First-principles data

1. Ni2AsBr (P-6m2): DFT-PBE volume per atom 16.8 A^3/atom
2. rhombohedral Sb₂S₃ (R-3m), +2.4% (0001) biaxial strain: r²SCAN+D3(BJ) volume per atom 24.7 A^3/atom; vs lab value: unstrained Sb2S3 (Pnma): volume 24.41 Å³/atom (diffraction)
3. Sr2HfSnO6 (P4/m), -0.8% uniaxial strain along [100]: DFT-PBE volume per atom 13.8 A^3/atom
4. Fe5Pt3Ni2 (P4/mmm): DFT-PBEsol a 2.632 Å, unit cell dimension c 18.07 Å, volumetric mass density 13.03 g/cm3, average distance from each atom to its closest neighbor 2.549 Å, minimum distance from Ni to its nearest neighbors 2.493 Å, maximum distance from Ni to its first-shell neighbors 2.632 Å
5. α-Fe, initial structure: Fmmm: DFT-PBEsol volume per atom 10.8 A^3/atom; vs lab value: volume 11.76 Å³/atom (298 K, diffraction)
6. Mg5ZnO6 (Cmmm), -0.5% biaxial strain in the (001) plane: DFT-PBEsol a 4.200 Å, b lattice parameter 12.60 Å, unit cell dimension c 4.236 Å, volumetric mass density 4.190 g/cm3, average distance from each atom to its closest neighbor 2.091 Å, minimum distance from Zn to its nearest neighbors 2.100 Å
7. SbNbC₂, sheet, uniaxially strained in-plane by -1.2%, normal to a shortest lattice vector: DFT-PBE (remark: doubtful) CBM depth below vacuum 5.18 eV
8. cubic Al₄SbAs₃ (P-43m), uniaxial strain ∥ [001]: -1.5%: SCAN effective mass of electrons 0.17 m0